Simulation summary

| Formula | Space group | System | Method | Remark | Result | measured |
|---|---|---|---|---|---|---|
| orthorhombic MoNBr | Cmmm | at 6 gigapascals | PBE | - | near-Fermi-level density of states (DOS, window half-width ≈ 0.2 eV) 0.714 states/eV per atom | - |
| trigonal TiMoSSe3 | P3m1 | - | PBEsol | doubtful | near-Fermi-level density of states (DOS, window half-width ≈ 0.2 eV) 0.262 states/eV per atom | - |
| VHfS2Se2 | - | 2D sheet, +1% uniaxial strain along the shortest lattice vector | PW91 | - | near-Fermi-level density of states (DOS, window half-width ≈ 0.2 eV) 0.481 states/eV per atom; spin polarisation of the electronic states near the Fermi level 75.58 %; maximum site-projected spin moment 1.071 μ_B | - |
| rhombohedral PbCdTe2 | R-3m | (0001) biaxial strain, ε = +0.75% | r²SCAN+rVV10 | doubtful | near-Fermi-level density of states (DOS, window half-width ≈ 0.2 eV) 0.050 states/eV per atom | - |
| B19 AuCd | Pmma | - | TPSS | - | near-Fermi-level density of states (DOS, window half-width ≈ 0.2 eV) 0.299 states/eV per atom; average Fermi velocity 11.64 10⁵ m/s | - |
| cubic CeZrNi4 | F-43m | - | LDA | - | near-Fermi-level density of states (DOS, window half-width ≈ 0.2 eV) 1.480 states/eV per atom | - |
| L10 NiFe | - | - | PBE | - | near-Fermi-level density of states (DOS, window half-width ≈ 0.2 eV) 0.632 states/eV per atom; average Fermi velocity 4.527 10⁵ m/s; spin polarisation of the electronic states near the Fermi level -46.94 %; maximum site-projected spin moment 2.652 μ_B | Fe0.5Ni0.5 (alloy, Fm-3m): ordered moment 2.6 μB (for Fe, neutron diffraction and magnetometry) |
| Sr2RuGeO6 | I4/m | - | r2SCAN | - | near-Fermi-level density of states (DOS, window half-width ≈ 0.2 eV) 0.300 states/eV per atom; spin polarisation of the electronic states near the Fermi level -99.87 %; maximum site-projected spin moment 1.098 μ_B | - |
| cubic NbAu7 | Im-3m | - | r2SCAN | - | near-Fermi-level density of states (DOS, window half-width ≈ 0.2 eV) 1.264 states/eV per atom | - |
| Ag4CuNiSn2 | Pm | -3.6% biaxial strain in the (010) plane | PBEsol | - | near-Fermi-level density of states (DOS, window half-width ≈ 0.2 eV) 0.384 states/eV per atom; strain energy per atom 23.03 meV per atom; average in-plane stress (tensile positive) -6.468 GPa | - |
| orthorhombic MgAl3 | Cmmm | - | PBE | doubtful: the k-mesh, or the interpolation on it, may be too coarse | near-Fermi-level density of states (DOS, window half-width ≈ 0.2 eV) 0.336 states/eV per atom; average Fermi velocity 10.44 10⁵ m/s | - |
| SbVN2Cl2 | - | 2D sheet, +0.8% in-plane biaxial strain | PBEsol | - | near-Fermi-level density of states (DOS, window half-width ≈ 0.2 eV) 0.360 states/eV per atom; strain energy per atom 0.610 meV per atom; avg. in-plane σ2D (tension > 0) 0.926 N/m | - |
| fluorite-type cobalt disilicide | - | at 3 gigapascals | LDA | - | near-Fermi-level density of states (DOS, window half-width ≈ 0.2 eV) 0.344 states/eV per atom; average Fermi velocity 7.505 10⁵ m/s | - |
| cubic LiPtGa2 | Fm-3m | - | PBEsol | - | near-Fermi-level density of states (DOS, window half-width ≈ 0.2 eV) 0.224 states/eV per atom; average Fermi velocity 10.75 10⁵ m/s; direction-averaged ωp 7.154 eV; (ρλ)_avg over directions 11.00 10⁻¹⁶ Ω m² | - |
| tetragonal NdMn2Si2 | I4/mmm | -2% uniaxial strain parallel to [001] | r2SCAN | - | near-Fermi-level density of states (DOS, window half-width ≈ 0.2 eV) 0.628 states/eV per atom; spin polarisation of the electronic states near the Fermi level -32.61 %; maximum site-projected spin moment 2.671 μ_B | unstrained NdMn2Si2 (I4/mmm): ordered moment 2.83 μB (for Nd, 1.6 K, neutron diffraction) |
| cubic BiGaH6 | Fm-3m | - | PBEsol | - | near-Fermi-level density of states (DOS, window half-width ≈ 0.2 eV) 0.110 states/eV per atom | - |
| TiBiAl2O6 | R3 | on the lattice of TiBiFe2O6 | PBEsol | - | near-Fermi-level density of states (DOS, window half-width ≈ 0.2 eV) 0.561 states/eV per atom; spin polarisation of the electronic states near the Fermi level 99.96 %; maximum site-projected spin moment 0.819 μ_B | - |
| orthorhombic InAuO | Cmme | (100) biaxial strain, ε = -1% | PBEsol | - | near-Fermi-level density of states (DOS, window half-width ≈ 0.2 eV) 0.087 states/eV per atom; strain energy per atom 1.083 meV per atom; average in-plane stress (tensile positive) -0.750 GPa | - |
| rhombohedral PtAl7 | R-3m | - | PBE | - | near-Fermi-level density of states (DOS, window half-width ≈ 0.2 eV) 0.366 states/eV per atom | - |
| Ag3Cd | P63/mmc | - | PBE+SOC | doubtful | near-Fermi-level density of states (DOS, window half-width ≈ 0.2 eV) 0.221 states/eV per atom | - |
| rhombohedral AgCrSeTe | R3m | - | r2SCAN | - | near-Fermi-level density of states (DOS, window half-width ≈ 0.2 eV) 0.426 states/eV per atom; average Fermi velocity 4.040 10⁵ m/s; spin polarisation of the electronic states near the Fermi level 91.90 %; maximum site-projected spin moment 3.430 μ_B | - |
| RhPt | R-3m | -4.5% biaxial strain in the (10-10) plane, other dimensions held | PBE | - | near-Fermi-level density of states (DOS, window half-width ≈ 0.2 eV) 1.510 states/eV per atom; average Fermi velocity 4.656 10⁵ m/s; strain energy per atom 129.6 meV per atom; average in-plane stress (tensile positive) -35.68 GPa | - |
| Co3GaN | Pm-3m | - | LDA | - | near-Fermi-level density of states (DOS, window half-width ≈ 0.2 eV) 0.899 states/eV per atom; spin polarisation of the electronic states near the Fermi level -8.65 %; maximum site-projected spin moment 0.592 μ_B | - |
| TiFeO3 | R3c | +2.25% biaxial strain in the (0001) plane | LDA | doubtful | near-Fermi-level density of states (DOS, window half-width ≈ 0.2 eV) 0.447 states/eV per atom; spin polarisation of the electronic states near the Fermi level -99.99 % | - |
| orthorhombic MgAg2 | Cmcm | - | PBE | - | near-Fermi-level density of states (DOS, window half-width ≈ 0.2 eV) 0.332 states/eV per atom; structural energy difference relative to the C2/m form -49.45 meV per atom | - |
| SnSeTe | - | sheet | PBE | - | near-Fermi-level density of states (DOS, window half-width ≈ 0.2 eV) 0.394 states/eV per atom | - |
| AlB2-type niobium diboride | - | at 10 gigapascals | PBE | - | near-Fermi-level density of states (DOS, window half-width ≈ 0.2 eV) 0.329 states/eV per atom; average Fermi velocity 8.426 10⁵ m/s; direction-averaged ωp 8.626 eV; Drude plasma frequency for light polarized in the basal plane 8.512 eV; Drude ħω_p (c-axis component) 8.849 eV; (ρλ)_avg over directions 5.925 10⁻¹⁶ Ω m² | - |
| orthorhombic WMoSiN | Pmm2 | +2% uniaxial strain parallel to [010] | PBE | - | near-Fermi-level density of states (DOS, window half-width ≈ 0.2 eV) 0.401 states/eV per atom; average Fermi velocity 3.838 10⁵ m/s; strain energy per atom 4.151 meV per atom; stress along the uniaxial loading direction (positive for tension) 5.309 GPa | - |
| orthorhombic ordered W0.5Mo0.5IrCo2 | Amm2 | - | PW91 | - | near-Fermi-level density of states (DOS, window half-width ≈ 0.2 eV) 0.775 states/eV per atom; spin polarisation of the electronic states near the Fermi level 9.40 %; maximum site-projected spin moment 0.568 μ_B | - |
| trigonal NbW2CN2 | P3m1 | - | PBEsol | - | near-Fermi-level density of states (DOS, window half-width ≈ 0.2 eV) 0.310 states/eV per atom; direction-averaged ωp 4.363 eV; Drude plasma frequency for light polarized in the basal plane 4.609 eV; Drude ħω_p (c-axis component) 3.824 eV; (ρλ)_avg over directions 13.03 10⁻¹⁶ Ω m²; resistivity–mean free path product in the basal plane 12.04 10⁻¹⁶ Ω m² | - |
| WC-type molybdenum phosphide | - | - | PBE | - | near-Fermi-level density of states (DOS, window half-width ≈ 0.2 eV) 0.411 states/eV per atom; average Fermi velocity 5.942 10⁵ m/s | - |
| trigonal TaWSSe3 | P3m1 | (0001) biaxial strain, ε = +0.75% | LDA | - | near-Fermi-level density of states (DOS, window half-width ≈ 0.2 eV) 0.445 states/eV per atom | - |